Task: estimate the DFT (r2SCAN) result for a BiHgAs(11-20) slab (No. 160) (6.0 Å thin film).
Answer: calculated electronic band gap 0.29 eV

Q: What does r2SCAN+D3(BJ) give for a PbMg₂S₃(11-20) slab (No. 164) (7.6 Å thin film)?
A: The electron affinity χ is 3.07 eV.

Q: What does SG4 give for a Ga substitutional on Cu in SnCu₃ (No. 194) (substitution level 1/18) (remark: doubtful: it includes the strain energy of another functional's geometry)?
A: The substitution energy is 0.31 eV.

Q: What does r2SCAN+D3(BJ) give for 1T-SnSe2 (P-3m1)?
A: The unit-cell edge length a is 3.826 angstrom and the lattice constant c is 6.219 angstrom.
Experiment gives it a = 3.81, c = 6.133 Å (hexagonal layered, powder X-ray diffraction).

Q: What does DFT (r2SCAN) give for ZnBi2O6 (P-31m)?
A: The formation energy per atom is -0.94 eV atom⁻¹.

Task: estimate the r2SCAN+SOC result for a W₈Nb₂Ta(001) slab (No. 12) (6.9 Å thin film).
Answer: average DOS within approximately ±0.2 eV of the Fermi level 0.831 states/eV per atom

Q: What does hybrid DFT (HSE06) give for Ni₅SbGe₂S₈ (No. 1) (two solute atoms near each other) (remark: doubtful: it includes the strain energy of another functional's geometry)?
A: The defect–defect interaction energy (negative if attractive) is -1.722 eV.

Task: estimate the hybrid DFT (HSE06) result for a Pt substitutional on Co in AlCo₃Zr₂ (No. 194) (16.7% Pt-doped) (remark: doubtful: the average over energy may be far from the value at the Fermi level itself, and can even change the other way).
Answer: average DOS within approximately ±0.4 eV of the Fermi level 0.534 states/eV per atom

Task: estimate the DFT (r2SCAN) result for a TiHfN(11-20) slab (No. 156) (9.3 Å thin film).
Answer: avg. NN distance rNN 2.076 angstrom, film thickness (nucleus to nucleus) 7.856 angstrom and minimum interatomic distance 1.935 angstrom

Q: What does PET-OMat-S (machine-learned potential) give for Al₂AgMn (No. 123) (remark: without LO-TO splitting)?
A: The highest optical phonon frequency at Γ is 305 cm-1.

Task: estimate the DFT (r2SCAN) result for the neutral O self-interstitial in W₄SrO₁₂ (No. 229) (34-atom cell, chemical potentials of the pure elements).
Answer: formation enthalpy 4.56 eV

Task: estimate the hybrid DFT (HSE06) result for a thin (111)-oriented layer of ZrRb₂Br₆ (thickness ≈ 12 Å, indices referred to the ordered cell, Cs substituted for the outermost Rb).
Answer: calculated minimum direct band gap 3.962 eV

Task: estimate the DFT (PBEsol) result for an AcLi₂BS₄(100) slab (No. 121) (6.3 Å thin film).
Answer: electron affinity χ 4.01 eV

Task: estimate the hybrid DFT (HSE06) result for a Si substitutional on As in Ga₆P₄AsSb (No. 6) (substitution level 1/4) (remark: doubtful: it includes the strain energy of another functional's geometry).
Answer: substitution energy 1.49 eV

Q: What does DFT (r2SCAN) give for AlGaMn (No. 38) (remark: doubtful)?
A: The GH is 65.86 GPa, the Hill-averaged Young's modulus is 160.4 GPa, the isotropic Poisson ratio (VRH) is 0.218, the aggregate compressional wave velocity VP is 5.944 km/s, the shear sound speed (polycrystalline) is 3.569 km/s and the Debye temperature derived from elastic moduli is 464.2 K.

Q: What does PBEsol+SOC give for α-Po?
A: The average DOS within approximately ±0.4 eV of the Fermi level is 0.627 states/eV per atom.

Task: estimate the SCAN+rVV10 result for Ti₄Pb₂O₉F₂ (No. 12).
Answer: calculated max. energy gap near EF 2.774 eV and calculated gap between the highest occupied and lowest unoccupied levels 2.774 eV
In experiments on Ti4Pb2O9F2 (C2/m), the band gap is 3.0 eV (powder, UV-visible diffuse reflectance).

Task: estimate the hybrid DFT (HSE06) result for a Ru₅NbSi₄(110) slab (No. 123) (4.1 Å thin film).
Answer: calculated electronic band gap 0.00 eV

Task: estimate the rev-vdW-DF2 result for TiHfS₂Se₂ (No. 12).
Answer: atomic volume 21.7 Å3/atom

Q: What does r2SCAN-L give for ordered Ir₂Te₀.₇₅S₂.₂₅ (No. 1)?
A: The CBM effective mass is 0.82 mₑ.

Q: What does PET-MAD-S 1.6 (machine-learned potential) give for a Cd substitutional on Sn in SnZnAgZr (No. 47) (substitution level 1/8)?
A: The substitution energy is 0.71 eV.

Q: What does DFT (PBEsol) give for PtMg₂SrGe (No. 107)?
A: The average DOS within approximately ±0.4 eV of the Fermi level is 0.469 states/eV per atom.

Q: What does SCAN give for HfSn2S6 (P-31m) (remark: doubtful: it includes the strain energy of another functional's geometry)?
A: The formation energy per atom is -0.84 eV atom⁻¹.

Q: What does Stillinger-Weber (force field) give for Hg₂Cd₈Te₃SSe₆ (No. 6)?
A: The incompressibility is 49 GPa.

Q: What does r2SCAN+D3(BJ) give for LiO₂Cl (No. 138)?
A: The calculated electronic band gap is 3.00 eV.

Q: What does MACE-MPA-0 (machine-learned potential) give for a neutral vacant Te site in Mn₃Si₂Te₆ (No. 163) (44-atom cell, chemical potentials of the pure elements) (remark: not the ground state)?
A: The formation enthalpy is 1.59 eV.

Q: What does rev-vdW-DF2 give for Na2LiCoH6 (P-3m1)?
A: The calculated minimum direct band gap is 1.805 eV.

Task: estimate the hybrid DFT (HSE06) result for the (010) surface of WAlO4 (P21/c) (6.8 Å film).
Answer: average DOS within approximately ±0.2 eV of the Fermi level 0.334 states/eV per atom

Task: estimate the evGW0@r2SCAN result for a Pt substitutional on Cu in GaCuMg₂S₄ (No. 121) (substitution level 1/5).
Answer: calculated gap between the highest occupied and lowest unoccupied levels 1.701 eV

Task: estimate the DFT (r2SCAN) result for Ni₂Ti₄P₃ (No. 38).
Answer: unit-cell edge length a 3.460 angstrom, unit-cell parameter b 10.77 angstrom and lattice constant c 6.314 angstrom

Task: estimate the r2SCAN+SOC result for an AgCa₅(101) slab (No. 123) (11.0 Å thin film).
Answer: workfunction 2.78 eV

Q: What does DFT (r2SCAN) give for Fe₄MnGe₃ (No. 229)?
A: The net spin moment is 1.36 μB per atom.